First-principles data

formula; symmetry; case; functional; remark; result; experiment
Al3InSb2As2; Cm, monoclinic; (010)-plane biaxial strain: -0.8%; r²SCAN; without LO-TO splitting; highest optical phonon frequency at Γ 361 1/cm; -
InGaAlAs3; P3m1; -1.5% uniaxial strain along [0001]; LDA (VWN); doubtful: the gap is so narrow that the bands may be crossed or inverted; calculated lowest direct bandgap 0.112 eV; -
NiMnO2; Cmmm, orthorhombic; -; PBEsol; -; "D_calc 6.432 g/cm³; mean nearest-neighbour (NN) spacing 2.052 Å; a 6.020 Å; cell parameter along the b axis 8.339 Å; lattice constant c 2.996 Å; mean bond length between the Mn site and its 6 nearest neighbours 2.112 Å"; -
Pd4Nb; I4/m, tetragonal; (001)-plane biaxial strain: -0.5%; AM05; -; volume per atom 15 A^3/atom; -
SnInCu2Ag2; I4mm, tetragonal; -; MACE-MPA-0 (machine-learned potential); -; ΔH_f 0.0 eV per atom; -
Li2Sr2SSeF2; P4mm, tetragonal; -; PBEsol0+SOC; -; calculated lowest direct bandgap 4.793 eV; -
La6As2SbBi3; C2/m, monoclinic; P = 6 GPa; r²SCAN; -; "first-shell La bond distance (max.) 3.237 Å; volumetric strain -8.456 %"; -
ScKS2; P-3m1, trigonal; -; PBEsol; -; ΔH_f -1.8 eV per atom; -
GaInNa2H4; Amm2, orthorhombic; +2.4% uniaxial strain parallel to [001]; r²SCAN; without LO-TO splitting; highest optical phonon frequency at Γ 1661 1/cm; -
Ga3B2NAs4; R3m; -; LDA; -; volume per atom 16 A^3/atom; -
Pt2Y2Te; P-6m2, hexagonal; -; LDA; -; volume per atom 24 A^3/atom; -
Sn3Ge11; R3m, rhombohedral; -; PET-OMAD-S (machine-learned potential); -; "stiffness matrix element C44 25.87 GPa; VRH Poisson's ratio 0.276; H_V (empirical estimate) 4.436 GPa; longitudinal sound velocity v_l (polycrystalline) 4.184 km s⁻¹; transverse elastic wave velocity in the polycrystal 2.327 km s⁻¹; Debye temperature derived from elastic moduli 263.0 K"; -
Ba2OTe; P4/nmm, tetragonal; -; PBEsol; without LO-TO splitting; highest optical phonon frequency at Γ 379 1/cm; -
Mg3BaTe4; P6_3/mmc, hexagonal; -; SevenNet-0 (machine-learned potential); -; "Hill-averaged shear modulus G_H 19.22 GPa; aggregate Young's modulus Y (VRH) 49.98 GPa; stiffness matrix element C11 65.87 GPa; stiffness matrix element C12 29.55 GPa; stiffness matrix element C13 28.85 GPa; stiffness matrix element C33 68.94 GPa"; -
LiO; P4_2/mnm, tetragonal; P = 12 GPa; RS-DDH; -; calculated lowest direct bandgap 7.824 eV; LiO (P63/mmc) at ambient pressure: optical gap = 3.0 eV (powder, 295 K, UV/Vis diffuse reflectance)
PtSSe; R-3m, rhombohedral; +1.8% [1-100]/[0001] shear strain; rVV10; -; "energy relative to the unstrained structure 0.209 meV per atom; tangential stress 0.162 GPa"; -